Simulation summary

SCAN predicts that Y₂PtAu (P4/mmm) has a mean atomic volume of 21.6 Å^3/atom.

HSEsol predicts that BaAuGa₂Si (I4mm) has a mean atomic volume of 21.2 Å^3/atom.

DFT (PBEsol) predicts that Rb2SCl4IBr (I4mm) has a ΔE_f of -1.03 eV per atom.

HSE06+D3(BJ) gives WMo₂S₄Te₂ (Cm) (+2% uniaxial strain along [010], other dimensions held) a calculated smallest direct gap of 1.680 eV.

r2SCAN meta-GGA gives VIr₂Rh (P4/mmm) a density of states N(E) averaged over approximately E_F ± 0.2 eV of 0.479 states/eV per atom and a mean Fermi speed of 5.305 10⁵ m/s.

DFT (PBEsol) gives NaMoCl₆ (R-3) (+1% uniaxial strain along [0001]) a lowest zone-center optical phonon frequency (negative if imaginary) of 57.15 cm^-1.

mBEEF gives YTlGeBr6 (P312) a calculated smallest direct gap of 3.834 eV.

MACE-MPA-0 (machine-learned potential) gives Pb₃Zn₂S₂Te₃ (Cm) a mean atomic volume of 32.5 Å^3/atom.

HSE06 hybrid DFT predicts that ZnSnS₂ (C2/m) has a calculated smallest direct gap of 1.221 eV and a directionally averaged hole effective mass (harmonic mean) of 0.361 m_0.

r2SCAN meta-GGA gives Zr₂InN (R3m) (remark: without LO-TO splitting) a highest Γ-point phonon frequency of 499 cm^-1.

r2SCAN meta-GGA gives Ba₂CaSrTaNbO₉ (P3m1) a ΔE_f of -3.16 eV per atom.

r²SCAN+SOC predicts that LiCu2VSe4 (P-42m) (remark: doubtful) has a directionally averaged hole effective mass (harmonic mean) of 0.718 m_0.

HSE06 hybrid DFT gives HfV₃C₄ (Pm-3m) (remark: without LO-TO splitting) a highest Γ-point phonon frequency of 837 cm^-1.

r2SCAN meta-GGA gives TiAl₃ (Pmmm) a bulk modulus K of 108 GPa. Experiment gives TiAl3 (tI8, I4/mmm) a bulk modulus of 105.6 GPa (polycrystal, average of single-crystal constants).

r²SCAN-L predicts that TaPt5 (Cmmm) has a mean atomic volume of 15.9 Å^3/atom.

r2SCAN meta-GGA gives BeCdSn2P4 (I-4) a lowest zone-center optical phonon frequency (negative if imaginary) of 81.65 cm^-1, an orientation-averaged phonon thermal conductivity at 300 K of 18.14 W/(m·K), a lattice thermal conductivity κ_⊥ (normal to c) at 300 K of 18.62 W/(m·K), a lattice thermal conductivity κ_L along c at 300 K of 17.18 W/(m·K) and a κ_l,avg (300 K, no isotope scattering) of 19.50 W/(m·K).

HSE06 hybrid DFT gives Hf₂Co (P-3m1) (on the lattice of Hf2Ru) (remark: without LO-TO splitting) a highest Γ-point phonon frequency of 167 cm^-1.

r2SCAN meta-GGA gives CuGaSe₂ (P3m1) (on the lattice of CuInSe2) (remark: doubtful) a mean Fermi speed of 2.442 10⁵ m/s.

DFT-LDA predicts that Ni3In (I4/mmm) has a ΔE_f of -0.08 eV per atom. In the lab, Ni3In (P63/mmc) shows a formation enthalpy of -0.122 eV per atom (at 298 K).

r2SCAN meta-GGA predicts that CdPb₄SSe₄ (I-4m2) has a volumetric mass density of 5.838 g/cm³, an average distance from each atom to its closest neighbor of 2.846 Å, a unit-cell parameter a of 4.616 Å, a lattice parameter c of 34.42 Å and a ⟨d⟩ from the Pb site to its 4 NNs of 2.930 Å.

r2SCAN meta-GGA predicts that BeZn₃Te₄ (P-43m) has a volumetric mass density of 5.498 g/cm³, an average distance from each atom to its closest neighbor of 2.543 Å, a unit-cell parameter a of 6.001 Å, a Zn–neighbour distance averaged over the 4 closest atoms of 2.638 Å and a Be–neighbour distance averaged over the 4 closest atoms of 2.487 Å.

DFT (PBEsol) gives Zn₃Al (P6₃/mmc) a lowest zone-center optical phonon frequency (negative if imaginary) of 74.23 cm^-1.

DFT (PBEsol) gives PbSnAs₂ (I-42d) (on the lattice of CdSnAs2) a density of states N(E) averaged over approximately E_F ± 0.2 eV of 0.466 states/eV per atom.

HSE06 hybrid DFT predicts that B5N3Sb2 (Imm2) (remark: doubtful: it includes the strain energy of another functional's geometry) has a ΔE_f of 0.02 eV per atom.